We ran r2SCAN+rVV10 on Sr4AuAg3 in Pmm2 and found that its average volume per atom is 30.3 Å^3/atom.

When Pd3Ge4 in C2/m is calculated with PBEsol, the average volume per atom is 16.8 Å^3/atom.

When Au₂SO₃ in P2₁/c, monoclinic is calculated with r2SCAN, the average volume per atom is 16.5 Å^3/atom.

We ran PBEsol on InPd₂La₂ in P4/mbm, tetragonal and found that its average volume per atom is 23.9 Å^3/atom.

We ran PET-OMAD-S (machine-learned potential) on NbTaHfN₃ in P3m1, trigonal and found that its average volume per atom is 10.7 Å^3/atom.

We ran PET-MAD-S 1.6 (machine-learned potential) on Zn₂Mg₄Ba₃Sb₆ in P31m, trigonal (-0.8% uniaxial strain parallel to [112̄0]) and found that its average volume per atom is 31.1 Å^3/atom.

We ran r2SCAN on PbS in Amm2, orthorhombic (biaxially strained by +1.5% in the (001) plane) and found that its average volume per atom is 31.3 Å^3/atom. In the lab, unstrained PbS (Fm-3m) shows a volume of 26.06 Å³/atom (250 K, diffraction).

We ran MACE-MPA-0 (machine-learned potential) on Cu3TaS3Te in R3m (-2% uniaxial strain along [1-100]) and found that its average volume per atom is 22.6 Å^3/atom.

We ran PET-MAD-S 1.6 (machine-learned potential) on Ti₄Mg₃CaN₈ in P1, triclinic and found that its average volume per atom is 12.9 Å^3/atom.

We ran PET-OMat-S (machine-learned potential) on GaCdPt₄Y₂ in P3̄m1, trigonal and found that its average volume per atom is 19.8 Å^3/atom.

When La₂BaO₄ in Cmcm, orthorhombic is calculated with r2SCAN, the average volume per atom is 18.3 Å^3/atom.

When ScRu2P2 in I4/mmm is calculated with OFR2, the average volume per atom is 14.6 Å^3/atom.